DFT results

CuInPCl (space group I212121), -1% biaxial strain in the (001) plane; DFT (PBEsol) (remark: doubtful); strain normal to the (001) plane 1.366 %
Ba1 Co1 O1 S1 (space group Cmcm), -1% biaxial strain in the (100) plane; WC; density of states within about 0.2 eV of the Fermi level 0.556 states/eV per atom; spin polarisation near the Fermi level -79.46 %; largest spin moment on one atom 2.372 μB; vs measured: unstrained Ba1 Co1 O1 S1 (orthorhombic, BaZnSO type, Cmcm): ordered moment = 2.75 μB (for Co, neutron powder diffraction)
As2 Cu3 K3 (space group R-3m), +1.5% biaxial strain in the (0001) plane; DFT-LDA; theoretical smallest direct gap 1.172 eV
Ge1 Sn1 Ta6 (space group Pm-3), +1.5% biaxial strain in the (001) plane; DFT (PBEsol); volume 17.8 Å³/atom
orthorhombic tridymite (SiO2) (space group C2221), -1.2% uniaxial strain along [100]; DFT (PBE); static dielectric constant 4.0; vs measured: unstrained SiO2 (amorphous, fused quartz): static permittivity = 3.9 (at 1 MHz)
ferroelectric LiNbO3 (space group R3c); vdW-DF-cx; theoretical band gap 3.39 eV; vs measured: band gap = 4.0 eV (approximate value)
As1 K2 Sb1 Sn2 (space group P3m1); PW91 (remark: doubtful: the gap is so narrow that the bands may be inverted); hole mass (harmonic mean over directions) 0.333 m_e
hcp gold; MACE-MPA-0 (machine-learned potential) (remark: without LO-TO splitting); highest zone-center phonon frequency 129 cm-1